Within DFT (r2SCAN), orthorhombic PdCuAuSn (Pmm2, #25) (-3.6% (100) biaxial strain, out-of-plane dimension fixed) is found to have a near-Fermi-level density of states (DOS, window half-width ≈ 0.2 eV) of 0.311 states/eV per atom, a total energy per atom referenced to zero strain of 44.35 meV per atom and a mean in-plane normal stress in the tension-positive convention of -13.04 GPa.

Within PET-MAD-S 1.6 (machine-learned potential), trigonal Zn5HgSe2Te4 (P3m1, #156) is found to have a lowest optical phonon frequency at Γ (imaginary shown as negative) of 21.78 cm^-1.

Within DFT (LDA), trigonal Co2Ni2VGe (P3m1, #156) (at 5 GPa) is found to have a near-Fermi-level density of states (DOS, window half-width ≈ 0.2 eV) of 0.969 states/eV per atom.

cubic CdAl (Fd-3m, #227) was studied in PET-MAD-S 1.6 (machine-learned potential), where its elastic constant C11 equals 52.22 GPa, its elastic constant C12 equals 78.48 GPa and its elastic constant C44 equals 7.21 GPa.

Within DFT (LDA), rhombohedral NiCu3 (R-3m, #166) is found to have a near-Fermi-level density of states (DOS, window half-width ≈ 0.2 eV) of 0.518 states/eV per atom, an average vF of 5.483 10⁵ m/s and a maximum local spin moment of 0.000 Bohr magnetons.

hexagonal Y3TiO6 (P-62m, #189) (-1% (0001) biaxial strain) was studied in DFT (PBEsol), where its mean atomic volume equals 16.6 Å^3/atom.

Measurements on SiC (P63mc) find a density of 3.2 g/cm³ (2H wurtzite, single crystal, X-ray density, X-ray diffraction) and a = 3.081, c = 5.037 Å (2H, 300 K). Within DFT (PBEsol), 2H-SiC (P63mc) (started as wurtzite) is found to have a ρ of 3.202 g/cm3, a mean distance to the closest neighbouring atom of 1.887 Å, a length of lattice vector a of 3.081 Å, a lattice constant c of 5.057 Å and a minimum distance from Si to any other atom of 1.887 Å.

Li2MgZrO4 (I-4m2) (-0.8% uniaxial strain along [001]) was studied in DFT (PBEsol), where its total energy per atom referenced to zero strain equals 0.184 meV per atom and its uniaxial stress σ (positive in tension) equals -0.785 GPa.

Measurements on unstrained HfSi (Pnma) find a volume of 16.97 Å³/atom (diffraction). Within SevenNet-0 (machine-learned potential), FeB-type HfSi (Pnma) (+0.5% biaxial strain in the (001) plane) is found to have a mean atomic volume of 17.3 Å^3/atom.

Within DFT (PBEsol), monoclinic La3Sc2N5 (C2/m, #12) (+1.5% (001) biaxial strain, out-of-plane dimension fixed) is found to have a total energy per atom referenced to zero strain of 6.727 meV per atom and a mean in-plane normal stress in the tension-positive convention of 4.711 GPa.

monoclinic Hf3Nb2Cr3N8 (Pm, #6) (+1.5% (100) biaxial strain) was studied in DFT (PBEsol), where its mean atomic volume equals 10.3 Å^3/atom.

Within PET-OMAD-S (machine-learned potential), rhombohedral zinc tin nitride (R3m, #160) is found to have a formation energy from the elements of 0.02 eV per atom.

monoclinic Cu2GaAlO4 (P2/m, #10) (with the lattice vectors of Cu2InAlO4) was studied in DFT (PBEsol) (remark: doubtful), where its mean electronic dielectric constant ε∞ equals 5.562 and its zero-frequency electronic refractive index (directional average) equals 2.358.

orthorhombic ordered Hf0.25Zr0.75O2 (Pmm2, #25) (ε_[010] = -1.6%, uniaxial) was studied in MACE-MPA-0 (machine-learned potential), where its mean atomic volume equals 11.6 Å^3/atom.

monoclinic aluminium niobate (P21/c, #14) was studied in DFT (PBEsol), where its theoretical band gap equals 1.69 eV.

Within MACE-MPA-0 (machine-learned potential), In2CS (P3m1) (+2% biaxial strain in the (0001) plane) (remark: without LO-TO splitting) is found to have a maximum zone-center phonon frequency (no LO-TO splitting) of 436 cm^-1.

Within B3LYP, cubic PbTiO3 (Pm-3m) is found to have a theoretical Eg (direct) of 3.050 eV.

Within DFT (PBE), GeVCSn (P-4m2) (on the lattice of GeSiCSn) is found to have a near-Fermi-level density of states (DOS, window half-width ≈ 0.2 eV) of 0.657 states/eV per atom, a spin polarisation in the vicinity of the Fermi level of -12.90 % and a maximum local spin moment of 0.324 Bohr magnetons.

rhombohedral P2FeGaO6 (R3m, #160) was studied in PBE+U, where its effective mass of electrons equals 1.55 m_e.

Within DFT (PBEsol), rhombohedral Co6Cu (R-3m, #166) (-2% (0001) biaxial strain) is found to have a length of lattice vector a of 2.406 Å, a lattice constant c of 42.84 Å, a ρ of 9.674 g/cm3, a mean distance to the closest neighbouring atom of 2.406 Å, a shortest Co–neighbor distance in the first coordination shell of 2.406 Å and a longest Co bond length in the first coordination shell of 2.531 Å.

Within DFT (r2SCAN), BiAlPAs (R3m) is found to have a near-Fermi-level density of states (DOS, window half-width ≈ 0.2 eV) of 0.258 states/eV per atom.

orthorhombic CrMn5GaGe (Amm2, #38) was studied in DFT (PBEsol) (remark: doubtful), where its formation energy from the elements equals -0.06 eV per atom.

trigonal PtCu2 (P-3m1, #164) (+1% (0001) biaxial strain) was studied in DFT (PBE), where its mean atomic volume equals 13.6 Å^3/atom.

Within DFT (PBEsol), RhCo (P-6m2) (-1% biaxial strain in the (0001) plane) is found to have a near-Fermi-level density of states (DOS, window half-width ≈ 0.2 eV) of 1.160 states/eV per atom, an average vF of 3.490 10⁵ m/s, a spin polarisation in the vicinity of the Fermi level of -16.28 % and a maximum local spin moment of 1.939 Bohr magnetons.

A sheet of SnCdSSe (-1.6% biaxial strain in its plane) was studied in DFT (LDA), where its total energy per atom referenced to zero strain equals -2.378 meV per atom and its avg. in-plane σ2D (tension > 0) equals 0.234 N/m.

hexagonal close-packed iridium was studied in DFT (PBEsol), where its lowest optical phonon frequency at Γ (imaginary shown as negative) equals 125.2 cm^-1.

tetragonal ordered AlP0.5As0.5 (P-4m2, #115) was studied in r2SCAN+D3(BJ), where its mean atomic volume equals 21.5 Å^3/atom.

In the lab, unstrained ScPO4 (I41/amd) shows a volume of 10.50 Å³/atom (diffraction). Within PET-OMat-S (machine-learned potential), zircon-type scandium orthophosphate (I41/amd, #141) (-1% (001) biaxial strain) is found to have a mean atomic volume of 10.7 Å^3/atom.

monoclinic InAlAsP (Pm, #6) was studied in DFT (PBE) (remark: without LO-TO splitting), where its maximum zone-center phonon frequency (no LO-TO splitting) equals 394 cm^-1.

Pb2CdBr6 (P3m1) was studied in rev-vdW-DF2 (remark: without LO-TO splitting), where its maximum zone-center phonon frequency (no LO-TO splitting) equals 156 cm^-1.

rhombohedral Pd3Bi2Se2 (R-3m, #166) was studied in SevenNet-l3i5 (machine-learned potential) (remark: without LO-TO splitting), where its maximum zone-center phonon frequency (no LO-TO splitting) equals 210 cm^-1.

monoclinic CdMnSeTe (Cm, #8) (ε_[100] = -1.5%, uniaxial) was studied in DFT (LDA), where its maximum local spin moment equals 4.162 Bohr magnetons.